Computed values

Formula  Space group  System  Functional  Remark  Result  expt.
monoclinic Al2Fe6PN  C2/m, monoclinic  -  DFT-PBEsol  -  magnetic moment 0.8 μB per atom  -
monoclinic Ir4Hf8As3P  Cm, monoclinic  -  TM  doubtful: it includes the strain energy of another functional's geometry  enthalpy of formation -1.0 eV per atom  -
triclinic C9H7N5  P-1, triclinic  4.5 GPa  HSE06+D3  -  theoretical Eg (direct) 4.453 eV  -
Ti2Co3Ni2Al3  P4mm  at 8 GPa  DFT-r2SCAN  doubtful: the cells may be in different spin or electronic states, so their differences needn't come from the stated change  density of states within about 0.2 eV of the Fermi energy 0.590 states/eV per atom; DOS spin polarization near EF 15.35 %; maximum local spin moment 1.104 Bohr magnetons  -
GaAl3P3Sb  R3m  -  DFT (LDA)  -  volume per atom 22 Å³/atom  -
Ba4Al6O12Se  I-43m  -  DFT-r2SCAN  doubtful  harmonic mean of the directional hole effective masses 3.877 m₀  -
hexagonal zinc sulfide  -  +1.5% (11-20) biaxial strain  Stillinger-Weber (force field)  -  strain-induced change in total energy 2.644 meV atom⁻¹; average in-plane stress (σxx + σyy)/2 (tensile > 0) 1.385 GPa  -
tetragonal ZnIrCa2C  P4/mmm, tetragonal  -  DFT-r2SCAN  -  a-axis length 5.098 Å; unit-cell edge length c 3.845 Å; D_calc 5.812 g cm⁻³; mean distance to the closest neighbouring atom 2.427 Å; shortest Ir–neighbor distance in the first coordination shell 1.923 Å; longest Ir bond length in the first coordination shell 1.923 Å  -
half-Heusler BiNiEr  -  -  DFT-r2SCAN  -  density of states within about 0.2 eV of the Fermi energy 2.241 states/eV per atom; Fermi-surface average of vF 0.225 10⁵ m/s; DOS spin polarization near EF -98.29 %; maximum local spin moment 2.919 Bohr magnetons  -
tetragonal PbTiSr3O7  I4mm, tetragonal  -  r2SCAN+rVV10  -  volume per atom 14 Å³/atom  -
trigonal Al3Ga2InN6  P3m1, trigonal  -  DFT-HSE06  -  theoretical Eg (direct) 2.589 eV  -
bcc antimony  -  -  DFT-PBEsol  -  volume per atom 26 Å³/atom  Sb (R-3m): volume 29.99 Å³/atom (78 K, diffraction)
trigonal IrMgKCl6  P312, trigonal  -  DFT-r2SCAN  without LO-TO splitting  highest Γ-point phonon frequency 326 cm^-1  -
Ti7Co  Pm-3  -  DFT-r2SCAN  -  density of states within about 0.2 eV of the Fermi energy 1.823 states/eV per atom  -
GdAg2In  Pm-3m  -  DFT-PBEsol  -  magnetic moment 1.8 μB per atom  -
rhombohedral Pb3Te4  R-3m, rhombohedral  -  vdW-DF-cx  -  theoretical E_gap 0.0 eV  -
cubic Ba2AsTaO6  Fm-3m, cubic  -  MACE-MPA-0 (machine-learned potential)  -  enthalpy of formation -2.6 eV per atom  -
triclinic AlGaCu2S4  P1, triclinic  -  DFT-HSE06  -  theoretical E_gap 1.5 eV  -
MnFeSe2  P-4m2  +1.5% uniaxial strain along [001]  PBEsol+DMFT  -  long-time d-shell moment in the paramagnet (maximum over sites) 2.509 Bohr magnetons; largest instantaneous d-shell magnetic moment 3.014 Bohr magnetons  -
tetragonal Cu4U2P5  I4/mmm, tetragonal  -  DFT-PBEsol  -  volume per atom 15 Å³/atom  -
tetragonal PtAuPd6  P4/mmm, tetragonal  -  DFT-HSE06  -  theoretical E_gap 0.0 eV  -
LaNi7O12  Im-3  -  DFT-PBEsol  -  magnetic moment 0.2 μB per atom  -
rhombohedral VBaCl6  R-3, rhombohedral  parallel spin alignment  BLYP  -  magnetic moment 0.1 μB per atom  -
PtCu6In  P-6m2  at 5 GPa  DFT-r2SCAN  -  volume per atom 13 Å³/atom  -